Computed values

tetragonal SiS2 (space group I-42d), In on Si's site
functional: r²SCAN, against HSE06's band edges
acceptor ionisation energy (EA − EV): 0.97 eV
deepest defect transition level, from the nearer of the VBM and CBM: 0.97 eV

lithium borocarbide (space group P6_3/mmc)
functional: HSE06
calculated band gap Eg: 1.6 eV

Co4GaGe3 (space group R3)
functional: OFR2
remark: the magnetic order is undecided
net spin moment: 0.2 μ_B/atom

LaLu7Bi8O32 (space group I4)
functional: B3LYP
volume per atom: 13 Å3/atom

Hf4C3As (0001) (space group P6_3/mmc)
functional: r2SCAN
surface energy σ: 1.9 J/m2

Mg2In2Se5 (space group P-3m1)
functional: r2SCAN
electronic dielectric permittivity εel (r2SCAN meta-GGA): 6.30

FeGa8(BF3)(BF4)7 (space group P1), (001) surface
functional: r2SCAN
remark: perhaps lowered by a distortion
surface energy σ: 0.1 J/m2

Ba3ZnNb2O9 (space group P-3m1), neutral Nb vacancy
functional: r2SCAN
change in net magnetic moment per vacancy: 1 μB

NbW7 (100) (space group P4/mmm)
functional: r2SCAN
surface energy σ: 3.4 J/m2

MnSc7V8O32 (space group P1)
functional: r2SCAN
calculated density: 4.28 g/cm³
energy above the convex hull of competing phases: 46 meV atom⁻¹
cohesive energy of the solid: 6.32 eV atom⁻¹

LaCu3Se3 (space group P-31m)
functional: r2SCAN
E_form: -0.9 eV atom⁻¹

ScPd4Cd3 (space group I4/mmm)
functional: r2SCAN
net spin moment: 0.0 μ_B/atom

dicalcium stannate (space group Pbam)
functional: a calculation of effective masses (r²SCAN on HSE06's structure, without spin-orbit coupling)
conduction-band density of states effective mass: 0.40 mₑ
DOS effective mass md* for holes: 6.74 mₑ
direction-averaged hole mass: 3.07 mₑ
minimum interband spacing to the next-higher band over near-edge electron states: 1.30 eV
electron effective mass in the lightest direction: 0.33 mₑ
largest principal value of the conduction-band effective mass tensor: 0.47 mₑ

B19 MoIr (100)
functional: RPA, on RPBE's structures
CO adsorption energy E_ads calculated within the random-phase approximation (RPA): -1.63 eV

MgCd11Zn4S16 (space group I-42m)
functional: r²SCANh
calculated band gap Eg: 2.5 eV

PbSnO2 (space group Pmmn)
functional: HSE06
calculated direct gap Eg^dir: 0.89 eV

CuFeO3 (0001) (space group R-3)
functional: r²SCAN+U+rVV10
surface energy σ: 1.4 J/m2

Ca2BiVO6 (space group Cmc2_1)
functional: HSE06
high-frequency relative permittivity: 3.58
min ω_opt(Γ): 73 cm⁻¹
highest phonon frequency at Γ with the non-analytical term correction: 896 cm⁻¹

Cu2ZnSiSeS3 (space group Cm)
functional: HSE06
calculated band gap Eg: 2.3 eV

PrCr2Al20 (space group Fd-3m)
functional: r2SCAN
spin polarization of the current (negative for minority spin): -11 %
minimum plasma energy ħω_p over all directions: 3.04 eV
largest principal value of the plasma frequency tensor: 3.04 eV
ρλ product: 23.2 10⁻¹⁶ Ω m²
ρ × λ (best axis): 23.2 10⁻¹⁶ Ω m²
ρλ along the worst axis: 23.2 10⁻¹⁶ Ω m²

Pd3CuAl (151) (space group Cmcm), slab: large
functional: the study of adsorption in BEEF-vdW (on RPBE's structures)
BEEF-vdW ensemble uncertainty in the H adsorption energy: 0.10 eV
BEEF-vdW ensemble uncertainty in the S adsorption energy: 0.14 eV
BEEF-vdW ensemble uncertainty in the adsorption energy difference between H and S: 0.15 eV

PdPt2Sb2 (space group R-3m)
functional: r²SCAN+rVV10
net spin moment: 0.0 μ_B/atom

burnt lime, non-spin-polarized
functional: r²SCANh
volume per atom: 14 Å3/atom
experiment: CaO (Fm-3m): volume 13.97 Å³/atom (293 K, diffraction)

AgInSnSe4 (101) (space group I-4)
functional: r²SCAN+rVV10
surface energy σ: 0.5 J/m2